GGA-PBEsol run on Li2SiSe3 in Cmc21 finished: atomic volume = 22.7 Å^3/atom
GGA-PBEsol run on Ti2V2Si2C in Cm, no. 8, at p = 3 GPa finished: density of electronic states g(E) within roughly 0.2 eV on either side of the Fermi level = 0.656 states/eV per atom
GGA-PBEsol run on molybdenum in P6/mmm, no. 191 finished: density of electronic states g(E) within roughly 0.2 eV on either side of the Fermi level = 1.312 states/eV per atom, ⟨v_F⟩ = 4.196 10⁵ m/s
GGA-PBEsol run on InGa5Sb3As3 in Pmm2, no. 25 finished: lowest zone-centre optic mode frequency (negative when imaginary) = 37.47 cm⁻¹
HSE06+BSE run on C2H8FNOGe in P-1, at 4.5 GPa finished: electron–hole binding energy of the lowest direct excitonic state = 1.473 eV, spectral position of the lowest-energy bright exciton = 4.797 eV, index of refraction at 589 nm (excitons included) = 1.784
SCAN run on SrO in Pm-3m finished: electron effective mass m* = 0.52 m₀ [experimental value: SrO (Fm-3m): electron mass = 0.77 m_e (polaron, Hall mobility)]
PET-OMat-S (machine-learned potential) run on LiRuC2O6 in R-3 finished: K_0 = 78 GPa
r2SCAN+D3(BJ) run on V2TiMoS8 in Pmm2, no. 25 finished: density of electronic states g(E) within roughly 0.4 eV on either side of the Fermi level = 0.376 states/eV per atom, spin polarisation of the electronic states near the Fermi level = 21.64 %, G_Hill = 30.45 GPa, modulus of elasticity (Hill average) = 76.70 GPa, maximum local spin moment = 0.886 μ_B, Poisson's ratio (Hill) = 0.260
r²SCAN run on Cr3FeCo4 in Fmm2, no. 42 finished: density of electronic states g(E) within roughly 0.4 eV on either side of the Fermi level = 0.970 states/eV per atom
DFT-LDA run on TiNbSnS6 in P-31c, no. 163, lattice parameters set to HfNbSnS6 values (remark: doubtful: the average over energy may be far from the value at the Fermi level itself, and can even change the other way) finished: density of electronic states g(E) within roughly 0.4 eV on either side of the Fermi level = 0.282 states/eV per atom
DFT-LDA run on AgGe2Te3 in C2/c, no. 15, -1% isotropic strain within the (010) plane finished: density of electronic states g(E) within roughly 0.4 eV on either side of the Fermi level = 0.441 states/eV per atom
PET-OMat-S (machine-learned potential) run on Ni3Sn in P6_3/mmc, no. 194 finished: atomic volume = 12.9 Å^3/atom [experimental value: volume = 12.89 Å³/atom (diffraction)]
r²SCAN run on CsTaH6 in R-3, no. 148 (remark: doubtful) finished: directionally averaged hole effective mass (harmonic mean) = 1.490 m₀
r²SCAN run on InSbTe2 in C2/m finished: atomic volume = 37.8 Å^3/atom
r²SCAN run on Cu5Ge in R32, -0.75% uniaxial strain along [11-20] finished: calculated band gap = 0.00 eV
PBEsol+DMFT run on CsRb2RhO4 in I-4m2 finished: largest paramagnetic-state d-shell local moment at long times = 0.764 μ_B, largest instantaneous d-shell magnetic moment = 1.551 μ_B